{"compound": "ordered RbTe0.75Se0.25", "space_group": "No. 6", "system": "biaxial ε_∥ = -3%, (001) plane", "method": "hybrid DFT (HSE06)", "a-axis length [Å]": 5.788, "lattice parameter b [Å]": 4.679, "unit cell dimension c [Å]": 11.30, "volumetric mass density [g cm⁻³]": 4.362, "mean distance to the closest neighbouring atom [Å]": 3.148, "min. Rb–1NN distance [Å]": 3.499}
{"compound": "C10H8Cl2F2N2Pt", "space_group": "No. 2", "system": "pressure: 1.5 GPa", "method": "r2SCAN+D3(BJ)", "a-axis length [Å]": 6.456, "lattice parameter b [Å]": 6.900, "unit cell dimension c [Å]": 7.304, "volumetric mass density [g cm⁻³]": 2.893, "mean distance to the closest neighbouring atom [Å]": 1.276, "min. Pt–1NN distance [Å]": 2.003, "experimental value": "C10H8Cl2F2N2Pt (P-1): a = 6.956, b = 7.019, c = 7.63 Å (150 K, diffraction structure determination, on the paper's own axes)"}
{"compound": "Ga4Al3InAs6Sb2", "space_group": "Cm", "method": "hybrid DFT (HSE06)", "a-axis length [Å]": 14.32, "lattice parameter b [Å]": 8.274, "unit cell dimension c [Å]": 8.272, "volumetric mass density [g cm⁻³]": 4.839, "mean distance to the closest neighbouring atom [Å]": 2.506, "conventional-cell β [deg]": 125.2}
{"compound": "LiYPo2", "space_group": "R-3m", "method": "DFT (PBEsol)", "a-axis length [Å]": 4.374, "unit cell dimension c [Å]": 21.40, "volumetric mass density [g cm⁻³]": 7.219, "mean distance to the closest neighbouring atom [Å]": 3.071}
{"compound": "TiCoSi", "space_group": "No. 62", "system": "pressure: 4 GPa", "method": "DFT (r2SCAN)", "a-axis length [Å]": 6.054, "lattice parameter b [Å]": 3.668, "unit cell dimension c [Å]": 6.784, "volumetric mass density [g cm⁻³]": 5.947, "mean distance to the closest neighbouring atom [Å]": 2.364, "min. Si–1NN distance [Å]": 2.254, "experimental value": "TiCoSi (Pnma): a = 6.1 Å (powder, Guinier X-ray diffraction, on the paper's own axes)"}
{"compound": "SiBr4", "space_group": "No. 15", "system": "pressure: 8 GPa", "method": "HSE06+D3", "a-axis length [Å]": 11.03, "lattice parameter b [Å]": 4.963, "unit cell dimension c [Å]": 9.863, "volumetric mass density [g cm⁻³]": 4.785, "mean distance to the closest neighbouring atom [Å]": 2.161, "average Si-site bond length (4 nearest neighbors) [Å]": 2.161, "experimental value": "SiBr4 (phase not stated) at ambient pressure: density = 3.292 g/cm³ (194 K, solid)"}
{"compound": "CeRuFe", "space_group": "No. 74", "method": "DFT (PBEsol)", "a-axis length [Å]": 4.692, "lattice parameter b [Å]": 5.532, "unit cell dimension c [Å]": 7.441, "volumetric mass density [g cm⁻³]": 10.21, "mean distance to the closest neighbouring atom [Å]": 2.607}
{"compound": "Ir3Se2Te4", "space_group": "No. 12", "system": "-1.5% [100] uniaxial strain", "method": "DFT (r2SCAN)", "a-axis length [Å]": 19.28, "lattice parameter b [Å]": 3.952, "unit cell dimension c [Å]": 5.321, "volumetric mass density [g cm⁻³]": 10.21, "mean distance to the closest neighbouring atom [Å]": 2.568, "min. Te–1NN distance [Å]": 2.576}
{"compound": "Ti2MoGe2", "space_group": "No. 127", "method": "DFT (r2SCAN)", "a-axis length [Å]": 6.638, "unit cell dimension c [Å]": 3.532, "volumetric mass density [g cm⁻³]": 7.191, "mean distance to the closest neighbouring atom [Å]": 2.536}
{"compound": "Zr2NbReS8", "space_group": "No. 44", "system": "-1.5% [001] uniaxial strain", "method": "r2SCAN+D3(BJ)", "a-axis length [Å]": 3.394, "lattice parameter b [Å]": 24.67, "unit cell dimension c [Å]": 5.765, "volumetric mass density [g cm⁻³]": 4.939, "mean distance to the closest neighbouring atom [Å]": 2.452, "min. Nb–1NN distance [Å]": 2.478}
{"compound": "CdSn4Se5", "space_group": "No. 87", "system": "biaxial ε_∥ = -0.75%, (001) plane", "method": "DFT (PBEsol)", "a-axis length [Å]": 9.225, "unit cell dimension c [Å]": 5.919, "volumetric mass density [g cm⁻³]": 6.475, "mean distance to the closest neighbouring atom [Å]": 2.854, "min. Sn–1NN distance [Å]": 2.899, "maximum distance from Sn to its first-shell neighbors [Å]": 3.046}
{"compound": "PbZrO3", "space_group": "No. 38", "system": "-0.75% [001] uniaxial strain", "method": "hybrid DFT (HSE06)", "a-axis length [Å]": 4.135, "lattice parameter b [Å]": 5.889, "unit cell dimension c [Å]": 5.969, "volumetric mass density [g cm⁻³]": 7.916, "mean distance to the closest neighbouring atom [Å]": 2.091, "min. Zr–1NN distance [Å]": 2.012, "experimental value": "PbZrO3 (Amm2): a = 4.134, b = 5.89, c = 5.897 Å (diffraction, on the paper's own axes); unstrained PbZrO3 (Pbam): density = 8.3 g/cm³"}